Formula & Symmetry & System & experiment & Method & Remark & Result \\
\hline
Ca$_{3}$Mg$_{4}$Ag$_{2}$La$_{3}$ & Imm2, #44 & - & - & r²SCAN & - & volume per atom 29.5 A^3/atom \\
MgZn$_{2}$O$_{3}$ & I$\bar{4}$m2, #119 & -0.75% (110) biaxial strain & - & PBEsol+D3 & - & energy relative to the unstrained structure 0.261 meV/atom; direction-averaged in-plane stress σ$_{ip}$ (positive for tension) -0.609 GPa \\
ZnPtAl$_{5}$ & P4/mmm, #123 & - & - & MACE-MPA-0 (machine-learned potential) & - & lowest zone-center optical phonon frequency (negative if imaginary) 69.66 cm^-1 \\
Ga2Se2S & Cm & - & - & r2SCAN+D3(BJ) & - & volume per atom 22.2 A^3/atom \\
HfMoS$_{3}$Te & P3m1, #156 & - & - & HSE12s & - & density of electronic states g(E) within roughly 0.2 eV on either side of the Fermi level 0.372 states/eV per atom \\
rock-salt cadmium monosulfide & - & +0.5% (110) biaxial strain & CdS (F-43m): highest zone-centre phonon = 246 cm⁻¹ (film, 4.1 nm, 100 K, in situ resonant Raman) & HSE06 & without LO-TO splitting & highest phonon wavenumber at q = 0 (without LO–TO splitting) 128 cm^-1 \\
ordered EuRh$_{2}$As$_{0.5}$P$_{1.5}$ & Amm2, #38 & - & - & r²SCAN & - & compression modulus 129 GPa \\
Ca2PdSn3 & Cm & - & - & AM05 & doubtful: it includes the strain energy of another functional's geometry & formation energy from the elements -0.63 eV/atom \\
InGa$_{3}$Al$_{2}$Sb$_{6}$ & Pmm2, #25 & - & - & LDA & doubtful: the gap is so narrow that the bands may be inverted & harmonic average of the effective mass of holes over crystal directions 0.066 m_e \\
ordered In$_{0.5}$Al$_{0.5}$N & Pmc2$_{1}$, #26 & under biaxial strain of -2.4% in the (010) plane, other dimensions fixed & In0.5Al0.5N (alloy, wurtzite, P63mc): optical gap = 2.56 eV (film, sputtered on sapphire, degenerate n-type 10^20-10^21 cm-3, Burstein-Moss shifted) & HSE03 & - & calculated bandgap 2.51 eV \\
AlBN$_{2}$ & Pmn2$_{1}$, #31 & at 12 gigapascals & - & LAK & - & volume per atom 7.8 A^3/atom \\
Fr$_{4}$BiAsP$_{4}$ & Fmm2, #42 & - & - & GGA-PBEsol & - & harmonic average of the effective mass of holes over crystal directions 0.541 m_e; max. Γ phonon freq. (computed cell) 490.3 cm^-1 \\
Sr$_{2}$IrGa & R3m, #160 & - & - & SevenNet-l3i5 (machine-learned potential) & - & lowest zone-center optical phonon frequency (negative if imaginary) 68.40 cm^-1 \\
Hg$_{3}$Zn$_{2}$Al & Cmmm, #65 & - & - & GGA-PBEsol & - & formation energy from the elements 0.12 eV/atom \\
AuMgBi & P3m1, #156 & - & - & LDA & - & volume per atom 22.7 A^3/atom \\
BaSrHgAs$_{2}$ & Cmc2$_{1}$, #36 & - & - & GGA-PBEsol & - & formation energy from the elements -0.95 eV/atom \\
Zr$_{2}$Co$_{2}$Ag & Immm, #71 & -1.5% (001) biaxial strain & - & r²SCAN & - & lowest zone-center optical phonon frequency (negative if imaginary) 109.3 cm^-1 \\
SrCaW2O8 & I-4 & - & - & SCAN+rVV10 & - & ΔE$_{mix}$ vs. I41/a SrWO$_{4}$ and I41/a CaWO$_{4}$ 8.325 meV/atom \\
ilmenite-type ZnTiO3 & R-3 & - & band gap = 3.1 eV & GGA-PBEsol & - & calculated min. direct gap 3.094 eV \\
Be$_{2}$PN$_{3}$ & Cmc2$_{1}$, #36 & at 10 gigapascals & - & AM05 & - & calculated min. direct gap 4.872 eV \\
Ba$_{2}$Ag & P$\bar{3}$m1, #164 & - & - & PET-OMAD-S (machine-learned potential) & without LO-TO splitting & highest phonon wavenumber at q = 0 (without LO–TO splitting) 159 cm^-1 \\
SrCa2Cu & P4mm & on the lattice of SrCa2Au & - & HSEsol & - & density of electronic states g(E) within roughly 0.2 eV on either side of the Fermi level 0.804 states/eV per atom; average electron speed at the Fermi level 3.720 10⁵ m/s \\
ordered Mg$_{0.25}$Zn$_{0.75}$Te$_{0.5}$S$_{0.25}$Se$_{0.25}$ & Amm2, #38 & - & - & HSE06 & - & calculated bandgap 1.97 eV \\
Mo$_{2}$CrMn$_{3}$ & R$\bar{3}$m, #166 & - & - & GGA-PBEsol & - & compression modulus 299 GPa \\